DFT results

We ran DFT-LDA on a nanosheet of WSSe in R3m (N = 3 layers) and found that its calculated energy gap is 0.6 eV. As measured, WSSe (R3m) has an optical gap of 1.84 eV (film, 1 layer, photoluminescence band centre).

We ran PET-MAD-S 1.6+D3(BJ) (machine-learned potential) on Rb8Se3S in Pm-3m and found that its K_0 is 16 GPa.

When the (100) facet of ThCr2Si2-type Pd2LaAs2 (8.7 Å thick film) is calculated with r2SCAN meta-GGA (remark: doubtful: it includes the strain energy of another functional's geometry), the specific surface energy is 1.1 J/m^2.

We ran r2SCAN meta-GGA on the (111) facet of Cd3Ca in Pm-3m (5.3 Å thick film) (remark: doubtful: it includes the strain energy of another functional's geometry) and found that its specific surface energy is 0.6 J/m^2.

We ran DFT (PBE) on the (11-20) surface of InGaAlP3 in P3m1 (4.0 Å film) and found that its conduction band minimum below the vacuum level is 3.7 eV.

We ran PBE+D3(BJ) on Sb substituting for Te in Sn2S2SeTe in P3m1 (under -0.75% of biaxial strain in the (0001) plane (on the ordered crystal's own axes), 1 in 4) and found that its ΔE_sub is 0.1 eV.

When a neutral germanium-on-aluminum antisite defect in lanthanum aluminum germanide in I4_1md (30-site supercell, all Δμ = 0 relative to the elemental phases) is calculated with DFT (PBE), the formation enthalpy is 0.3 eV.

When Ti substituting for Nb in C15 NbCr2 in Fd-3m (1 in 8) is calculated with DFT (PBE), the electronic DOS in a window of about ±0.4 eV centered on the Fermi energy is 0.958 states/eV per atom.

When CoMoTa2 in Fm-3m is calculated with DFT (PBE), the lowest optical phonon frequency at Γ (imaginary shown as negative) is 141.8 cm⁻¹.

We ran r2SCAN meta-GGA on tin replacing silicon (next to 9 Si, 2 Ta and 3 W) in WTa2Si6 in C222 (4.17% Sn-doped) and found that its a is 4.735 Å, its cell length b is 8.299 Å, its unit cell dimension c is 6.563 Å, its ⟨d_NN⟩ (dopant site, 14-fold coordination) is 2.898 Å and its volume change per atom is 1.870 %.

When a sheet of Sc2Bi2As3I3 in C2/m (1 layer) is calculated with PET-OMAD-S (machine-learned potential) (remark: doubtful: it includes the strain energy of another functional's geometry), the formation energy is -0.7 eV per atom.

When yttrium orthoaluminate in P3m1 is calculated with RPBE, the conduction-band effective mass is 0.40 m_0.

We ran LDA (VWN) on a (111) slab of Au3Pd (roughly 9 Å in thickness, outermost Au sites occupied by Fe) (remark: doubtful) and found that its electronic DOS in a window of about ±0.2 eV centered on the Fermi energy is 0.796 states/eV per atom.

When the (11-20) facet of GaInAs2 in R3m (10.6 Å thick film) is calculated with DFT (PBE), the specific surface energy is 0.4 J/m^2.

We ran DFT (PBEsol) on Ni3Ru3ZrSc in P-4m2 and found that its a is 3.842 Å and its unit cell dimension c is 7.403 Å.

When the (11-20) facet of AlLaH6 in R-3m (12.9 Å thick film) is calculated with r2SCAN meta-GGA (remark: doubtful: it includes the strain energy of another functional's geometry), the specific surface energy is 0.5 J/m^2.

When Pd2Ba2LiNaH6 in P-3m1 is calculated with MACE-MPA-0 (machine-learned potential), the atomic volume is 16 Å³/atom.

When the (010) surface of Sb4Se3Te3 in C2/m (8.3 Å film) is calculated with HSE03, the calculated minimum direct energy gap is 1.621 eV.

We ran HSE06@PBE on the (001) facet of α-cristobalite silica (8.9 Å thick film) and found that its conduction band minimum below the vacuum level is 4.1 eV. Experiment gives SiO2 (amorphous) an electron affinity of 0.9 eV (298 K).

We ran DFT (PBEsol) on Ga2NP in P3m1 and found that its atomic volume is 16 Å³/atom.

We ran DFT (PBE) on Pt8GeSi7 in Pm and found that its electronic DOS in a window of about ±0.4 eV centered on the Fermi energy is 0.250 states/eV per atom.

We ran DFT (PBE) on a neutral vacancy on the gallium sublattice in AlGaP2 in P3m1 (36 atoms per supercell) and found that its mean radial displacement of the defect's first coordination shell (positive outward) is -0.063 Å and its largest displacement of a host atom is 0.102 Å.

We ran PBE+D3(BJ) on WCu2S2Se2 in Cmm2 and found that its hole conductivity effective mass (directional harmonic mean) is 0.748 m_0, its Hill-averaged shear modulus G_H is 19.41 GPa, its aggregate Young's modulus Y (VRH) is 47.78 GPa and its Poisson's ratio (Hill) is 0.231.

We ran DFT (PBEsol) on the (100) surface of LaScAl2O6 in Imm2 (10.6 Å film) (remark: doubtful: the cells may differ in a second way, such as a distortion that only some of them made, so their differences needn't come from the stated change) and found that its conduction band minimum below the vacuum level is 2.1 eV.